Computed values

monoclinic BeCuTl2Cl6 [P21/m] | r²SCAN+rVV10 | volume 25 Å³ per atom
monoclinic UMgSr2O6 [P21/c] | r²SCAN | volume 14 Å³ per atom
tetragonal potassium yttrium tetrafluoride (KYF4) [I41/amd] | r²SCAN+rVV10 | volume 15 Å³ per atom [lab value: KYF4 (P32): volume = 15.83 Å³/atom (293 K, diffraction)]
orthorhombic ordered K0.5Na0.5Te [Pmma] | r²SCAN+rVV10 | volume 33 Å³ per atom
tetragonal Cu2GdNaF8 [I422] | r²SCAN | volume 13 Å³ per atom
orthorhombic chromium ferrite (Fe2CrO4) [Imma] | r²SCAN | volume 10 Å³ per atom
tetragonal FeTa4P [P4/mcc], nonmagnetic calculation | r²SCAN | volume 16 Å³ per atom
hexagonal Pt3Zr3Sc2 [P63/mcm] | r²SCAN | volume 20 Å³ per atom
orthorhombic Ga2Fe2Sr4O11 [Fmmm] | r²SCAN+U | volume 12 Å³ per atom
orthorhombic TlNa3Cs2O4 [Ibam] | r²SCAN | volume 20 Å³ per atom
tetragonal ordered Mg2Ge0.5Si0.5 [P4/mmm] | r²SCAN | volume 21 Å³ per atom
tetragonal ordered In0.5Al0.5I2 [I41/a] | optB86b-vdW | volume 40 Å³ per atom